Within CHGNet 0.3.0 (machine-learned potential), NiAs-type platinum monobismuthide is found to have a lowest optical phonon at the zone centre (negative if imaginary) of -53.60 cm⁻¹. Ge2SSe in Pmc21 (+1.5% biaxial strain in the (001) plane) was studied in DFT-LDA, where its volume equals 21.3 Å³ per atom. Within DFT (PBEsol), TaTiCa2O6 in P4/mmm, tetragonal (on the lattice of Sr2TiTaO6) is found to have a density of states within about 0.2 eV of the Fermi level of 0.213 states/eV per atom. SrHfRu4Si4 in C2/m was studied in DFT (PBEsol), where its computed band gap equals 0.00 eV. ordered Mg0.5Zn0.5WO4 in P2, monoclinic (-1.2% uniaxial strain along [001]) was studied in DFT (PBE), where its computed smallest direct gap equals 3.183 eV. Within DFT (PBEsol), ordered Ta1.5Nb1.5VN4 in P3m1, trigonal (-1.6% biaxial strain in the (0001) plane) is found to have a volume of 9.9 Å³ per atom. Al2TaTi in Pmmm, orthorhombic (at 6 GPa) was studied in SevenNet-0 (machine-learned potential), where its lowest optical phonon at the zone centre (negative if imaginary) equals 89.71 cm⁻¹. Within DFT (PBEsol), ordered PbSn0.5Ge0.5 in P-4m2, tetragonal is found to have a lowest optical phonon at the zone centre (negative if imaginary) of 20.50 cm⁻¹. Within MS2, C54 titanium disilicide (+3% uniaxial strain along [001]) is found to have a computed band gap of 0.00 eV. Experiment gives unstrained TiSi2 (Fddd) a band gap of 0 eV (a metal, no gap). Within rVV10, ordered GeS0.25Se0.5Te0.25 in Pm, monoclinic (+1.5% biaxial strain in the (001) plane) is found to have a lattice constant a of 4.640 Å, a lattice constant b of 4.035 Å, a lattice constant c of 11.24 Å, a density of 4.798 g/cm³, a mean distance to the nearest neighbour of 2.587 Å and a shortest distance from Te to its first shell of neighbours of 2.788 Å. CeBaNaSbO6 in F-43m, cubic was studied in MACE-MPA-0 (machine-learned potential), where its volume equals 15.2 Å³ per atom. SbInNi2O6 in R3, rhombohedral was studied in HSE03, where its computed smallest direct gap equals 2.421 eV and its largest spin moment on one atom equals 1.683 μB. In the lab, it shows an ordered moment of 1.89 μB (trigonal corundum-related Ni3TeO6 type, for Ni, 1.7 K, neutron powder diffraction). V2SSe3 in P3m1 was studied in DFT-LDA, where its net magnetic moment equals 0.17 μB per atom. ordered Mg0.5Zn0.5S in P-4m2, tetragonal was studied in DFT (PBEsol), where its static dielectric constant equals 7.9. SnZnSi2O7 in C2, monoclinic was studied in DFT (PBE) (remark: without LO-TO splitting), where its highest zone-center phonon frequency equals 1093 cm⁻¹. Li2VOF4 in Cmcm was studied in PBE+U, where its volume equals 11.9 Å³ per atom.